First-principles data

ilmenite-type magnesium metagermanate [R-3, No. 148], (10-11) surface plane, 8.2-Å-thick slab by RPBE → ionisation energy 5.86 eV
karrooite (magnesium dititanate) [Cmcm, No. 63], (001) surface plane, 5.1-Å-thick slab by PBE → ionisation energy 6.01 eV
tetragonal zirconium(IV) oxide, (100) surface plane, 9.1-Å-thick slab by PBEsol → ionisation energy 5.13 eV
AgCuClBr [P3m1], (11-20) surface, 6.0 Å film by PBEsol → ionisation energy 5.61 eV
ordered Mg0.5Zn0.5O [P3m1, No. 156], (11-20) surface plane, 9.9-Å-thick slab by PBE → ionisation energy 5.77 eV
calcium lead telluride (CaPbTe2) [R-3m, No. 166], (11-20) surface plane, 4.5-Å-thick slab by PBEsol → ionisation energy 5.05 eV
high-temperature clinoenstatite (magnesium metasilicate), (001) surface plane, 9.8-Å-thick slab by PBE+D3 → ionisation energy 6.30 eV
ordered In0.5Ga0.5P [P3m1, No. 156], (11-20) surface plane, 6.0-Å-thick slab by LAK → ionisation energy 5.83 eV
ordered W0.5Mo0.5S1.5Se0.5 [Pm, No. 6], sheet, layer count 1 by PBE+rVV10L (remark: doubtful) → ionisation energy 5.84 eV
diindium pentatelluride [I4/m, No. 87], (100) surface plane, 8.0-Å-thick slab by PBEsol → ionisation energy 5.37 eV
wurtzite ZnSe [P63mc], (11-20) surface, 6.0 Å film by r2SCAN → ionisation energy 6.18 eV [measured: ZnSe (phase not stated): ionisation energy 6.82 eV (photothreshold)]
SnBiSbTe4 [R3m], sheet, 2 layers by rev-vdW-DF2 (remark: doubtful) → ionisation energy 4.97 eV
Pb3SSeTe [I4mm, No. 107], (100) surface plane, 4.4-Å-thick slab by HSE06 → ionisation energy 5.19 eV
chromium(III) vanadate-III, (110) surface plane, 4.6-Å-thick slab by PBE → ionisation energy 6.65 eV
potassium hexafluoroplatinate [P-3m1, No. 164], (10-10) surface plane, 10.2-Å-thick slab by r2SCAN → ionisation energy 6.32 eV
scandium tin oxide (Sc2SnO5), (001) film, around 10 Å in thickness, indices relative to the ordered structure's axes, outermost O exchanged for Se by HSE06 → ionisation energy 5.85 eV
ordered HfSe0.5S1.5, sheet by PBE → ionisation energy 6.11 eV
Sb2Se2Te, neutral selenium monovacancy (V_Se) (3-fold site) in a sheet, +1.5% in-plane biaxial strain, 35-atom supercell by PBE (remark: doubtful) → ionisation energy 4.33 eV
KLaHf2O6 [Imm2], (100) surface, 8.8 Å film by r2SCAN (remark: doubtful: the cells may differ in a second way, such as a distortion that only some of them made, so their differences needn't come from the stated change) → ionisation energy 6.39 eV
ordered CdS0.6Se0.4 [R-3m, No. 166], (11-20) surface plane, 4.0-Å-thick slab by r2SCAN+D4 → ionisation energy 5.60 eV
HfZrO4 [Pc], (010) surface, 5.3 Å film by RPBE → ionisation energy 7.04 eV
Ge2N2O [Cmc2_1, No. 36], (010) surface plane, 5.8-Å-thick slab by HSE06@PBE → ionisation energy 7.27 eV
ordered Ge0.5Si0.5O2 [C222_1, No. 20], (110) surface plane, 5.1-Å-thick slab by PBE → ionisation energy 8.41 eV
chalcopyrite copper indium selenide, (110) surface plane, 8.3-Å-thick slab by PBE+D3(BJ) → ionisation energy 4.80 eV [measured: CuInSe2 (I-42d): ionisation energy 5.65 eV (single crystal, (011) face, photoelectron spectroscopy)]
RbO3Cl [R3m, No. 160], (11-20) surface plane, 12.1-Å-thick slab by PBEsol → ionisation energy 6.46 eV
aluminum(III) oxide [R3m, No. 160], (11-20) surface plane, 6.0-Å-thick slab by PBEsol → ionisation energy 6.72 eV
zinc metasilicate [C2/m, No. 12], (100) surface plane, 5.0-Å-thick slab by PBE → ionisation energy 6.52 eV
ordered Hf0.5Ti0.5S2 [Pc, No. 7], (010) surface plane, 6.2-Å-thick slab by PBE → ionisation energy 6.61 eV
Mg2PBr [R3m, No. 160], (11-20) surface plane, 4.2-Å-thick slab by PBE0@PBE → ionisation energy 6.21 eV
titanium(IV) oxide [Pnma, No. 62], (001) surface plane, 18.1-Å-thick slab by WC → ionisation energy 6.27 eV [measured: TiO2 (P42/mnm): ionisation energy 7.36 eV (single crystal, (001) face, photoelectron spectroscopy)]
cubic gallium(III) antimonide, (110) surface plane, 8.8-Å-thick slab by r2SCAN+D3(BJ) → ionisation energy 4.79 eV [measured: ionisation energy 4.76 eV (single crystal, (110) face, photoelectric threshold)]
CdO [F-43m], (110) surface, 10.8 Å film by PBE+SOC → ionisation energy 5.43 eV